Computed values

cubic boron arsenide ([110], [001] shear strain component = +2.25%) was studied in HSE, where its computed smallest direct gap equals 3.829 eV. When unstrained BAs (zinc blende, F-43m) is measured, the smallest direct gap is 4.12 eV (300 K, spectroscopic ellipsometry).

HfZr$_2$SiC$_4$ (#156) (ε$_{biax}$ = -1.5% in the (11-20) plane) was studied in GGA-PBEsol, where its computed smallest direct gap equals 0.854 eV.

Na$_2$AsF$_5$ (#107) was studied in DD-PBE0, where its computed smallest direct gap equals 9.525 eV.

ZnSiN2 (I-42d) (+3% biaxial strain in the (110) plane, other dimensions held) was studied in mBEEF, where its computed smallest direct gap equals 3.575 eV.

stannite-type copper zinc germanium selenide (biaxially strained by +2% in the (001) plane, cell otherwise fixed) was studied in HISS, where its computed smallest direct gap equals 1.285 eV, its energy relative to the unstrained cell equals 7.837 meV/atom and its mean in-plane stress, positive in tension equals 2.758 GPa. When unstrained Cu2ZnGeSe4 (I-4) is measured, the band gap is 1.38 eV (powder, diffuse reflectance).

Within HSEsol, zinc-blende ZnSe (F-43m) (+5.4% shear strain between [110] and [001]) is found to have a computed smallest direct gap of 2.088 eV. When unstrained ZnSe (zincblende, F-43m) is measured, the band gap is 2.7 eV (298 K).

zinc-blende cadmium selenide (#216) (uniaxially strained by +1.5% along [110]) was studied in WC+SOC, where its computed smallest direct gap equals 0.230 eV. Experimentally, unstrained CdSe (sphalerite, F-43m) has a band gap of 1.7 eV (300 K, direct).

cubic calcium metasilicate perovskite was studied in HSE, where its computed smallest direct gap equals 6.915 eV.

InAl$_3$P$_2$As$_2$ (#35) was studied in r2SCANh, where its computed smallest direct gap equals 2.125 eV.

CsNaLiTaS4 (I-4) (at 3 GPa) was studied in HSE, where its computed smallest direct gap equals 3.622 eV.

Within vdW-DF3-opt2, Ba2TcH7 (Cm) (+6.75% shear strain between [001] and [010]) is found to have a computed smallest direct gap of 1.658 eV.

Within DD-r2SCANH, wurtzite AlN (P63mc) (+1% uniaxial strain along [0001]) is found to have a computed smallest direct gap of 6.666 eV. Experimentally, unstrained AlN (wurtzite, P63mc) has a band gap of 6.28 eV (300 K).

Within HISS, Ga$_3$AlPAs$_3$ (#38) is found to have a computed smallest direct gap of 2.245 eV.

Within r2SCANh, ordered Cd$_{0.25}$Zn$_{0.75}$O (#115) (uniaxially strained by +0.5% along [001]) is found to have a computed smallest direct gap of 1.487 eV. In the lab, Cd0.25Zn0.75O (alloy, P63mc) shows a band gap of 2.46 eV (film, near-band-edge luminescence).

Within LDA, AlB$_3$N$_4$ (#215) (uniaxially strained by -1% along [110]) is found to have a computed smallest direct gap of 3.412 eV.

Within LDA, Ca$_4$Mg$_2$BiAsSb$_2$ (#6) is found to have a computed smallest direct gap of 0.481 eV.